First-principles data

Task: estimate the rVV10 result for C₆H₂Br₄ [P2₁/c] (on the lattice of C6H2Cl4).
Answer: calculated E_g^dir 3.291 eV

In experiments on unstrained Li3VO4 (Pmn21), the optical gap is 3.87 eV (single crystal, UV-visible transmission edge).
Q: What does sX-LDA give for Li₃VO₄ (lithium orthovanadate) [P2/c] (-1% uniaxial strain along [010])?
A: The calculated E_g^dir is 3.885 eV.

In experiments on AlN (F-43m), the smallest direct gap is 5.93 eV (film, spectroscopic ellipsometry).
Q: What does r2SCANh give for AlN [R3m]?
A: The calculated E_g^dir is 5.622 eV.

Q: What does sX-LDA give for C12H8O4S4 [C2221] (+2.4% biaxial strain in the (001) plane, other dimensions held)?
A: The calculated E_g^dir is 2.099 eV.

Task: estimate the DFT-HSE06 result for In4As3Sb [P-4m2].
Answer: calculated E_g^dir 0.222 eV

Q: What does HSEsol give for AlInIr₂Mg₂Ti₂ [P-4m2] (-1% biaxial strain in the (001) plane)?
A: The calculated E_g^dir is 1.499 eV and the median photon energy hν for optical transitions is 3.203 eV.

Q: What does DFT-HSE06 give for Li2SnTe3 [Imm2]?
A: The calculated E_g^dir is 1.283 eV.

Task: estimate the SOGGA11 result for SrTlO6I [P312].
Answer: calculated E_g^dir 2.417 eV

Q: What does vdW-DF3-opt2 give for urea phase IV (CH₄N₂O) (at 0.5 GPa)?
A: The calculated E_g^dir is 5.406 eV.

Task: estimate the HSE06+D3(BJ) result for C₄H₂₁NO₆ [P2₁/m] (at 0.5 GPa).
Answer: calculated E_g^dir 6.335 eV

Task: estimate the DD-RSH-CAM result for BaS₃Si [C2/m] (on the lattice of BaSiSe3).
Answer: calculated E_g^dir 5.127 eV

In experiments on Al2O3 (sapphire, R-3c), the band gap is 9.0 eV (300 K).
Task: estimate the BEEF-vdW result for θ-Al2O3 [C2/m].
Answer: calculated E_g^dir 4.953 eV

Q: What does DFT (LDA) give for MgRh₂S₄ [Fd-3m] (on the lattice of MnRh2S4)?
A: The calculated E_g^dir is 0.855 eV.

Q: What does DFT-PBEsol give for CaPb₂SeTe₂ [Immm]?
A: The calculated E_g^dir is 1.106 eV.

Q: What does r2SCAN+rVV10 give for Br₂SSr₂ [R-3m]?
A: The calculated E_g^dir is 4.441 eV.

Q: What does DFT-HSE06 give for BeCdHgSe₃ [Cm]?
A: The calculated E_g^dir is 1.475 eV.

Task: estimate the vdW-DF3-opt1 result for ordered BBr₁.₅I₁.₅ [Pm].
Answer: calculated E_g^dir 2.928 eV

Q: What does PBE0 give for Ag₆AsPSe₈ [Pm] (remark: doubtful: the cells may differ in a second way, such as a distortion that only some of them made, so their differences needn't come from the stated change)?
A: The calculated E_g^dir is 1.839 eV.

Task: estimate the DFT-PBEsol result for BeS₄Zn₃ [P-43m].
Answer: calculated E_g^dir 2.775 eV

Q: What does r2SCAN+D3(BJ)-ATM give for C₇H₄BrNO [P2₁] (at 1 GPa)?
A: The calculated E_g^dir is 2.760 eV.

Task: estimate the DFT (LDA) result for LiNbO3-type zinc metagermanate [R3c] (-2.4% biaxial strain in the (11-20) plane).
Answer: calculated E_g^dir 2.066 eV

Task: estimate the r2SCAN+D3(BJ) result for C₄H₄O₂ [P2₁] (at 1 GPa).
Answer: calculated E_g^dir 3.817 eV

Task: estimate the PBEsol+D3(BJ) result for CO [Pnma].
Answer: calculated E_g^dir 5.614 eV

Task: estimate the DFT (LDA) result for AgF₆Rb [R-3m].
Answer: calculated E_g^dir 1.679 eV

Q: What does HISS+SOC give for B₅Bi₂P₂Sb [R3m] (-3.6% biaxial strain in the (11-20) plane)?
A: The calculated E_g^dir is 0.997 eV.

Task: estimate the DD-RSH-CAM result for As₂Ba₂Mg [Ibam].
Answer: calculated E_g^dir 1.304 eV

Q: What does HLE17 give for Ca₂H₂O₃ [P-3m1]?
A: The calculated E_g^dir is 5.504 eV.

In the lab, unstrained Bi2O3 (β, tetragonal, P-421c) shows a band gap of 2.58 eV.
Task: estimate the DFT-r2SCAN result for Bi2O3 [P31c] (-2.4% biaxial strain in the (0001) plane).
Answer: calculated E_g^dir 2.038 eV

Task: estimate the B1WC result for Ag3VTe4 [P-43m].
Answer: calculated E_g^dir 1.585 eV

Q: What does DFT-r2SCAN give for Pb6SSe4Te [P3m1] (-2.4% biaxial strain in the (0001) plane)?
A: The calculated E_g^dir is 0.630 eV.

Experimentally, unstrained Cu2ZnSiS4 (wurtz-stannite, Pmn21) has a smallest direct gap of 3.32 eV (300 K).
Q: What does DFT-r2SCAN give for Cu₂ZnSiS₄ (copper zinc silicon sulfide) [Pc] (-3% biaxial strain in the (001) plane)?
A: The calculated E_g^dir is 2.131 eV.

Q: What does DFT-HSE06 give for Al₂GeSe [I-42d] (-2.4% biaxial strain in the (001) plane, other dimensions held)?
A: The calculated E_g^dir is 1.994 eV, the hole effective mass (harmonic mean over directions) is 0.459 m₀, the energy relative to the unstrained structure is 13.18 meV/atom and the direction-averaged in-plane stress σ_ip (positive for tension) is -3.738 GPa.